{"compound": "MgCd2ZnTe4", "space_group": "Amm2", "method": "GGA-PBEsol", "hole mass (harmonic mean over directions) [m_e]": 0.205, "shear modulus (Hill average) [GPa]": 15.07, "Young's modulus (Hill average) [GPa]": 40.33, "Poisson's ratio (Hill average)": 0.338, "longitudinal speed of sound in a polycrystal [km/s]": 3.409}
{"compound": "WNbS₂Se₂", "space_group": "P-6m2, #187", "method": "BEEF-vdW", "volume [Å³ per atom]": 21.6}
{"compound": "Ru₃Pt₂Ni", "space_group": "P4/mmm, #123", "system": "(100) in-plane biaxial strain of +1.5%", "method": "GGA-PBEsol", "volume [Å³ per atom]": 13.7}
{"compound": "gamma-trisilicon tetranitride", "space_group": "Fd-3m, #227", "system": "ε_[111] = +1.5%, uniaxial", "method": "r²SCAN", "volume [Å³ per atom]": 8.4, "expt.": "unstrained Si3N4 (P63/m): volume 10.42 Å³/atom (diffraction)"}
{"compound": "SrPtSO₆", "space_group": "P312, #149", "method": "GGA-PBEsol", "energy of formation [eV per atom]": -1.44}
{"compound": "ZnGa₂GeO₆", "space_group": "P-3m1, #164", "method": "PET-MAD-S 1.6+D3(BJ) (machine-learned potential)", "lowest optical phonon at the zone centre (negative if imaginary) [cm⁻¹]": 45.90, "mean lattice thermal conductivity at 300 K [W/(m K)]": 14.28, "lattice thermal conductivity across the c axis at 300 K [W/(m K)]": 20.50, "lattice thermal conductivity along the c axis at 300 K [W/(m K)]": 1.845, "mean lattice thermal conductivity at 300 K with a single isotope of each element [W/(m K)]": 14.58}
{"compound": "stannic selenide (SnSe₂)", "space_group": "R3m, #160", "method": "vdW-DF2", "remark": "doubtful: it relaxed to a cell whose proportions differ from the given one's by over 8%; without LO-TO splitting", "top optical phonon [cm⁻¹]": 153}
{"compound": "HgZn₇S₆Te₂", "space_group": "P3m1, #156", "method": "r²SCAN", "lowest optical phonon at the zone centre (negative if imaginary) [cm⁻¹]": 21.47, "mean lattice thermal conductivity at 300 K [W/(m K)]": 3.408, "lattice thermal conductivity across the c axis at 300 K [W/(m K)]": 4.278, "mean lattice thermal conductivity at 300 K with a single isotope of each element [W/(m K)]": 3.503}
{"compound": "SrClBr", "space_group": "R-3m, #166", "method": "B3PW91", "calculated band gap [eV]": 6.26}
{"compound": "Al₄NAs₂P", "space_group": "P3m1, #156", "method": "HSE06", "bulk modulus [GPa]": 93}
{"compound": "CaAuZn₂Si", "space_group": "I4mm, #107", "system": "ε_[100] = -2.4%, uniaxial", "method": "GGA-PBEsol", "density of states within about 0.2 eV of the Fermi level [states/eV per atom]": 0.332, "energy relative to the unstrained cell [meV/atom]": 3.538, "uniaxial stress, positive in tension [GPa]": -2.268}
{"compound": "HfRuFeSi", "space_group": "Imm2, #44", "method": "HISS", "highest zone-centre vibration of the computed cell [cm⁻¹]": 342.2}